Computed values

Task: estimate the BEEF-vdW result for tetragonal Mo-Ru-Ni compound MoRu2Ni (P4/mmm).
Answer: incompressibility 262 GPa

Q: What does r²SCAN give for Nb2TaVGe2 (Immm)?
A: The θD from the mean sound velocity is 368.4 K.

Task: estimate the PBEsol result for Mn2Ir4GaAl (P4/mmm).
Answer: density of states within about 0.2 eV of the Fermi energy 0.614 states/eV per atom, spin polarization P close to the Fermi level 95.69 %, largest local spin magnetic moment μ_spin 3.405 Bohr magnetons, magneto-crystalline anisotropy energy per atom (positive values indicate an easy axis) 0.040 meV atom⁻¹, magnetocrystalline anisotropy energy per unit volume (positive values favor an easy axis) 0.471 MJ/m³ and orbital magnetic moment of the most magnetic element 0.098 Bohr magnetons

Task: estimate the SevenNet-l3i5 (machine-learned potential) result for hexagonal chromium nitride (CrN2) (P-6m2).
Answer: incompressibility 341 GPa
Measurements on CrN2 (P63/mmc) find a bulk modulus of 286 GPa (in situ high-pressure X-ray diffraction).

Task: estimate the PET-OMAD-S (machine-learned potential) result for orthorhombic Mg-Sc-Pt-Ga compound MgScPt4Ga2 (Amm2) (remark: without LO-TO splitting).
Answer: top zone-centre optical mode 285 1/cm

Task: estimate the PET-OMat-S (machine-learned potential) result for monoclinic La-Ag-Zn compound LaAg2Zn (C2/c).
Answer: lowest zone-centre optic mode frequency (negative when imaginary) 35.63 1/cm

Q: What does HSE06 give for rhombohedral In2Al5P6As (R3m)?
A: The calculated Eg (direct) is 2.729 eV and the median of the optical transition energies is 5.334 eV.

Q: What does PBEsol give for hexagonal cadmium oxide (CdO) (P63mc) (at 16 GPa)?
A: The a is 3.693 Å, the c is 9.080 Å, the calculated density is 7.952 g/cm3, the average distance from each atom to its closest neighbor is 2.133 Å, the minimum first-shell distance around Cd is 2.132 Å and the relative change in volume ΔV/V0 is -17.84 %.
Experimentally, CdO (rock-salt, Fm-3m) at ambient pressure has a density of 8.15 g/cm³.

Q: What does HSE06 give for orthorhombic Ta-W-Nb-Co compound Ta2W6NbCo (Amm2)?
A: The calculated band gap is 0.00 eV.

Q: What does PBEsol give for PrSeCl (P4/nmm)?
A: The V/N is 23.2 Å3/atom.

Task: estimate the r2SCAN+D3(BJ) result for HfZr2S3Te3 (Cm) (-1.2% biaxial strain in the (001) plane).
Answer: a 19.47 Å, lattice constant b 3.741 Å, c 6.576 Å, calculated density 5.852 g/cm3, average distance from each atom to its closest neighbor 2.638 Å and minimum first-shell distance around S 2.478 Å

Task: estimate the PET-MAD-S 1.6 (machine-learned potential) result for rhombohedral cadmium tin fluoride (CdSnF6) (R-3).
Answer: E_form -2.66 eV per atom